First-principles data

NbMn2P12 (space group C2/c) by PBE → volume per atom 15.0 Å³ per atom
rhombohedral WS₂, +1% uniaxial strain along [0001] by MACE-MPA-0+D3(BJ) (machine-learned potential) → volume per atom 17.8 Å³ per atom [observed: unstrained WS2 (R3m): volume 17.74 Å³/atom (diffraction)]
MoP (space group I41md) by CHGNet 0.3.0 (machine-learned potential) → volume per atom 14.6 Å³ per atom [observed: MoP (P-6m2): volume 14.35 Å³/atom (diffraction)]
AlIn₂Sb₂As (space group #156), +2.4% biaxial strain in the (0001) plane by PET-MAD-S 1.6 (machine-learned potential) → volume per atom 31.8 Å³ per atom
InSb, +1% biaxial strain in the (111) plane by PET-OMat-S (machine-learned potential) → volume per atom 37.0 Å³ per atom [observed: unstrained InSb (F-43m): volume 33.98 Å³/atom (diffraction)]
ordered WS₁.₂₅Se₀.₇₅ (space group #8), Cm order with 25% unlike pairs by PET-MAD-S 1.6+D3(BJ) (machine-learned potential) → volume per atom 19.0 Å³ per atom
LaYCu2Sb4 (space group P4mm), +1.2% biaxial strain in the (110) plane by SevenNet-l3i5 (machine-learned potential) → volume per atom 24.4 Å³ per atom
Al₃AgLi₂O₆ (space group #12), -2.4% biaxial strain in the (001) plane by PBE → volume per atom 9.2 Å³ per atom
YSc4GaN6 (space group C2) by PBE → volume per atom 11.8 Å³ per atom
Ta₂LuYO₈ (space group #3) by PBEsol → volume per atom 11.8 Å³ per atom
Sn₃Zr₃N₈ (space group #166) by PET-OMat-S (machine-learned potential) → volume per atom 13.8 Å³ per atom
Al₂NiTa (space group #225) by r²SCAN → volume per atom 14.4 Å³ per atom
Zn₂BeMgS₄ (space group #160), -2.4% uniaxial strain along [1-100] by PBEsol → volume per atom 18.6 Å³ per atom
Ti₂PbSrO₆ (space group #123) by r²SCAN → volume per atom 12.1 Å³ per atom
ordered Cd₀.₅Zn₀.₅Se₀.₇₅Te₀.₂₅ (space group #6) by Stillinger-Weber (force field) → volume per atom 26.6 Å³ per atom
LuScLa₂O₆ (space group #6), -0.5% uniaxial strain along [001] by CHGNet 0.3.0 (machine-learned potential) → volume per atom 14.8 Å³ per atom
Nb₂Se₃ (space group #11) by PBE → volume per atom 20.6 Å³ per atom [observed: volume 20.02 Å³/atom (diffraction)]
ordered GeS₀.₅Se₁.₅ (space group #5), -1.2% biaxial strain in the (001) plane by r²SCAN → volume per atom 26.8 Å³ per atom
ordered Sn₀.₇₅Si₀.₂₅C (space group #215), -1.2% biaxial strain in the (001) plane by PBE → volume per atom 14.5 Å³ per atom
TaSi₂CGe₂ (space group #156), at 3 GPa by PBEsol (remark: doubtful: the cells may differ in a second way, such as a distortion that only some of them made, so their differences needn't come from the stated change) → volume per atom 15.0 Å³ per atom
SnTi₂O₆ (space group #5), -1% biaxial strain in the (001) plane by PBEsol → volume per atom 18.2 Å³ per atom
AgRb₅Te₃ (space group #189) by PET-OMAD-S (machine-learned potential) → volume per atom 47.2 Å³ per atom
AuCu3-type ThSn3 (space group Pm-3m) by SevenNet-0 (machine-learned potential) → volume per atom 27.0 Å³ per atom [observed: volume 26.31 Å³/atom (diffraction)]
ordered TiPtSi₀.₅Ge₀.₅ (space group #115) by AM05 → volume per atom 16.9 Å³ per atom